First-principles data

At the MACE-MPA-0 (machine-learned potential) level, triclinic Bi₆Sb₂AsPO₈Cl₂ in P1, #1 shows an E_f of -1.0 eV/atom.

According to r2SCAN meta-GGA, cubic Mn₂CoAl in F4̄3m, #216 has a lattice parameter along the a axis of 5.906 Å. When it is measured, a = 5.839 Å (inverse Heusler, arc-melted).

According to DFT (PBEsol), orthorhombic PtPd₃Ni₂Si₃ in Amm2, #38 has an E_f of -0.7 eV/atom.

According to DFT (PBEsol), Bi at the Sn position in orthorhombic MgZnSnO₄ in Imma, #74 (1-in-4 replacement) (remark: doubtful) has a total spin magnetic moment of the cell of 0.228 Bohr magnetons and a maximum atom-resolved spin moment of 0.041 Bohr magnetons.

According to r2SCAN meta-GGA, a (100) film of PdSi (about 11 Å thick, with Al for the outermost Si) has an electronic density of states near the Fermi level (within about 0.2 eV) of 0.441 states/eV per atom.

According to r2SCAN meta-GGA, the (100) face of polar orthorhombic zirconia (film thickness 13.1 Å) has an ionization energy of 7.5 eV.

At the HSE06+D3(BJ) level, a sheet of 6H-CdI2 in P-3m1 (4 layers) shows a theoretical smallest valence-to-conduction band gap at the same k-point of 3.338 eV. Experiment gives CdI2 (P63mc) a smallest direct gap of 3.8 eV (at an unstated temperature, by optical reflectivity, on a single crystal).

According to AM05, rock-salt hafnium nitride in Fm3̄m, #225 has a cell volume per atom of 11 A^3/atom. In experiments on it, the volume is 11.53 Å³/atom (diffraction).

At the HSE06@PBE level, the (110) surface of zinc-blende InP in F-43m (12.6 Å film) shows a theoretical smallest valence-to-conduction band gap at the same k-point of 1.617 eV. Experimentally, bulk InP (zincblende, F-43m) has a band gap of 1.42 eV (direct).

At the r2SCAN meta-GGA level, As at the Ge position in tetragonal PbSiGe₂ in P4̄m2, #115 (1-in-16 replacement) (remark: doubtful: it includes the strain energy of another functional's geometry) shows a substitutional energy of 0.2 eV.

At the DFT (PBE) level, Ca at the Na position in monoclinic sodium ferrite in C2/m, #12 (1-in-8 replacement) shows a lattice parameter along the a axis of 5.390 Å, a b-axis length of 3.035 Å, a c-axis lattice parameter of 5.657 Å, an average bond length at the dopant site (6 nearest neighbors) of 2.336 Å and an atomic volume change ΔΩ/Ω_0 of 0.915 %.

At the DFT (PBE) level, Cl at the S position (next to 3 Hg and 1 Zn) in trigonal ordered Mg₀.₂₅Hg₀.₂₅Zn₀.₅S in P3m1, #156 (1-in-16 replacement) shows a substitutional energy of 0.3 eV.

At the PET-OMat-S+D3(BJ) (machine-learned potential) level, ZrNI in R-3m shows a cell volume per atom of 21 A^3/atom.

At the DFT (PBEsol) level, Nb substituting for Ta (site 1 of 2) in HfTa2ZrSi4 in Pmm2 (under +2% of biaxial strain in the (001) plane ({10-10} on the underlying hexagonal axes), 12.5% Nb) shows an electronic density of states near the Fermi level (within about 0.4 eV) of 0.462 states/eV per atom.

According to DFT-LDA, A7 phosphorus in R3̄m, #166 has a compression modulus of 60 GPa. In experiments on it, the bulk modulus is 46 GPa (rhombohedral, powder, high-pressure phase, extrapolated to zero pressure, diamond anvil XRD).

At the BLYP level, a (100) film of GaAlO3 (about 12 Å thick (on the ordered crystal's own axes)) shows an electron affinity (EA) of 3.7 eV.